Calculated properties

Compound  Space group  System  Functional  Bulk modulus [GPa]  experiment
2H delafossite AgCoO2  -  -  PET-OMAD-S (machine-learned potential)  176  -
tetragonal Ti2CuAl  I4/mmm, tetragonal  -  PET-OMat-S (machine-learned potential)  120  -
cubic ZnO  F-43m, cubic  -  PBEsol  145  ZnO (wurtzite, P63mc): bulk modulus = 144 GPa (single crystal, average computed from measured stiffnesses)
trigonal ordered Hg0.5Cd0.5S  P3m1, trigonal  -  PBEsol  61  -
rock-salt LiF  -  pressure: 10 GPa  PET-OMAD-S (machine-learned potential)  113  LiF (Fm-3m) at ambient pressure: bulk modulus = 67 GPa (298 K)
tetragonal ordered InP0.75Sb0.25  I-42m, tetragonal  -  PET-OMAD-S (machine-learned potential)  57  -
trigonal ordered Ga0.5Al0.5N  P3m1, trigonal  -  PBEsol  196  -
ilmenite-type MgGeO3  R-3, rhombohedral  -  PBEsol  178  bulk modulus = 195 GPa (ilmenite, diamond-anvil powder XRD)
tetragonal MgZn2SSe2  I-4m2, tetragonal  -  PBEsol  63  -
tetragonal BaIr2P2  I4/mmm, tetragonal  -  PET-OMAD-S (machine-learned potential)  98  -
tetragonal AgPN2  I-42d, tetragonal  -  PBEsol  200  -
cubic Ag3Pb  Pm-3m, cubic  -  EAM (force field)  78  -
hexagonal NaMg5  P-62m, hexagonal  -  PBEsol  30  -
hcp Cd  -  -  PBEsol  61  bulk modulus = 47.1 GPa
MgS  F-43m  -  LDA  62  MgS (Fm-3m): bulk modulus = 78.9 GPa
hexagonal ordered Hf0.5Zr0.5N  P-6m2, hexagonal  -  PET-OMAD-S (machine-learned potential)  236  -
tetragonal CuZn2O3  I4/mmm, tetragonal  -  SevenNet-l3i5 (machine-learned potential)  175  -
hexagonal ZrTaN2  P-6m2, hexagonal  -  PET-OMat-S (machine-learned potential)  293  -
rhombohedral BaHg  R-3m, rhombohedral  -  PET-OMAD-S (machine-learned potential)  27  -
trigonal Hf2TiC3  P-3m1, trigonal  -  r²SCAN  247  -
L12 Ag3Au  Pm-3m  -  PBEsol  133  -
cubic Ca3PCl3  -  -  LDA  50  -
delafossite CuGaO2  R-3m  at 20 GPa  PET-OMAD-S (machine-learned potential)  250  CuGaO2 (delafossite, R-3m) at ambient pressure: bulk modulus = 202 GPa (powder)
tetragonal ScNi2Si2  I4/mmm, tetragonal  -  PBEsol  156  -